Q: What does DFT-HSE06 give for Tl2CaTe2 (R-3m, rhombohedral)?
A: The computed band gap is 1.0 eV.

Q: What does DFT-r2SCAN give for fcc Au (NSP calculation)?
A: The computed band gap is 0.0 eV.
Measurements on Au (Fm-3m) find a band gap of 0 eV (a metal, no gap).

Task: estimate the DFT-HSE06 result for NaAgBeSiS4 (I-4, tetragonal).
Answer: computed band gap 3.5 eV

Task: estimate the DFT-HSE06 result for MoTeO6 (Pc, monoclinic).
Answer: computed band gap 3.1 eV

Q: What does r²SCAN+rVV10 give for CsGe2Nb8Te8 (P4/m) (no spin)?
A: The computed band gap is 0.0 eV.

Q: What does DD-r²SCANH with spin-orbit coupling give for InAl2Sb3 (Cc, monoclinic)?
A: The computed band gap is 1.5 eV.

Q: What does DFT-HSE06 give for La10Bi8O27 (P1)?
A: The computed band gap is 2.3 eV.

Task: estimate the DFT-r2SCAN result for Co3Ru (P63/mmc).
Answer: computed band gap 0.0 eV

Task: estimate the G0W0 with spin-orbit coupling result for ZnBe3Te4 (P-43m, cubic).
Answer: computed band gap 2.9 eV

Task: estimate the r²SCAN+rVV10 result for BaLu4Sn4Se (Pmmn, orthorhombic).
Answer: computed band gap 0.0 eV

Task: estimate the DFT-r2SCAN result for Mg4Nb2O9 (P-3c1).
Answer: computed band gap 4.2 eV

Task: estimate the DFT-r2SCAN result for Mg2CdSb2 (Ibca, orthorhombic).
Answer: computed band gap 0.7 eV